Calculated properties

cubic BaZrO3 (space group Pm-3m, no. 221), same cell size and shape as SrZrO3 by DFT-PBE → Hill-averaged Poisson ratio 0.255, polycrystalline longitudinal sound velocity 7.150 km/s, aggregate shear-wave velocity VS 4.102 km/s, θD from elastic constants 554.0 K [measured: unstrained BaZrO3 (Pm-3m): Poisson's ratio 0.31, Debye temperature 544 K (from elastic constants, ultrasonic pulse echo)]